Computed values

| Compound | Space group | Case | Functional | Remark | Result | measured |
|---|---|---|---|---|---|---|
| K4CdAs2 | R-3m | - | HSE06 | - | θD from elastic constants 171.6 K | - |
| Cu6GeWSe8 | F-43m | - | BEEF-vdW | doubtful: it includes the strain energy of another functional's geometry | E_f -0.27 eV per atom | - |
| LuInPbCl6 | P312 | - | WC | - | calculated energy band gap 3.71 eV | - |
| Ag3NbSeTe3 | R3m | - | r2SCAN | - | cell volume per atom 32.1 A^3/atom | - |
| CoNi2Al | P4/mmm | - | PBEsol+DMFT | - | largest paramagnetic-state d-shell local moment at long times 0.761 μB; largest instantaneous d-electron local moment 1.523 μB; mass enhancement factor 1.988 | - |
| Cd2Zn4STe2Se3 | Cm | - | PBEsol | - | cell volume per atom 25.4 A^3/atom | - |
| C6H6S6 | P21/c | at 6 GPa | r2SCAN+D3(BJ) | - | me* 1.38 m_e | - |
| LaYbH2O4 | Pm | -2.4% biaxial strain in the (100) plane | TASK | - | onset of the high-absorption region (α ≥ 10/μm) 6.721 eV; reflectivity R(λ = 589 nm) 8.132 %; index of refraction at 589 nm 1.798; k at 589 nm 0.000; index of refraction at 193 nm 2.226; k at 193 nm 0.038 | - |
| monoclinic GdNbO4 | - | -1% uniaxial strain along [010] | r2SCAN | - | cell volume per atom 12.6 A^3/atom | - |
| ZnAs2Te | R3m | - | r2SCAN+D4 | - | calculated energy band gap 0.47 eV | - |
| C4H6Cl10Sn4 | P-1 | - | rVV10 | - | bulk modulus K 13 GPa | - |
| LaBiIn2O6 | Pmn21 | -0.5% biaxial strain in the (010) plane | PBEsol | - | longest O bond length in the first coordination shell 2.550 Å; ε⊥ (normal to the (010) plane) 0.511 % | - |
| ordered Sn0.6Si0.4 | Imma | - | SevenNet-0 (machine-learned potential) | - | E_f 0.15 eV per atom | - |
| Tl2MnSnTe4 | I-42m | +1% biaxial strain in the (001) plane | r2SCAN | - | cell volume per atom 33.8 A^3/atom | unstrained Tl2MnSnTe4 (I-42m): volume = 31.72 Å³/atom (175 K, diffraction) |
| Cu4Sn2SeSTe4 | Cm | - | r2SCAN | - | near-Fermi-level density of states (DOS, window half-width ≈ 0.4 eV) 0.227 states/eV per atom | - |
| CaTa7O9 | P4/mmm | - | MACE-MPA-0 (machine-learned potential) | - | cell volume per atom 12.9 A^3/atom | - |
| Pb3S2Te | P-3m1 | P3m1 order with 17% unlike pairs | TPSS | doubtful: it includes the strain energy of another functional's geometry | energy difference ΔE with respect to the P-3m1 arrangement having 33% dissimilar-atom pairs 0.982 meV per atom | - |
| Co3Pt | I4/mmm | - | MEAM (force field) | - | elastic stiffness constant C44 92.03 GPa; ν_VRH 0.334; polycrystalline longitudinal elastic wave velocity vl 5.079 km/s; transverse elastic wave velocity in the polycrystal 2.534 km/s; θD from elastic constants 364.4 K | - |
| Pd3Ag | Cmmm | - | CHGNet 0.3.0 (machine-learned potential) | - | G_VRH 23.71 GPa; E_VRH 67.17 GPa; ν_VRH 0.416; polycrystalline longitudinal elastic wave velocity vl 3.857 km/s; transverse elastic wave velocity in the polycrystal 1.461 km/s; θD from elastic constants 196.0 K | - |
| NpRh2Ge2 | I4/mmm | - | r2SCAN+SOC | - | magnetic moment per atom 0.83 μ_B/atom | - |
| P | Pa-3 | - | HSE06+D3(BJ) | - | calculated energy band gap 2.44 eV | P (bulk phosphorene (black phosphorus)): band gap = 0.3 eV (298 K, bulk) |
| Ga5N3P2 | R3m | +3% biaxial strain in the (0001) plane | BLYP | - | near-Fermi-level density of states (DOS, window half-width ≈ 0.2 eV) 0.045 states/eV per atom | - |
| C6H4S4 | P-1 | - | MVS | doubtful | me* 3.33 m_e | - |
| B2NSb | - | sheet, +0.75% biaxial strain in its plane | LAK | - | E_vac − E_VBM 4.62 eV | - |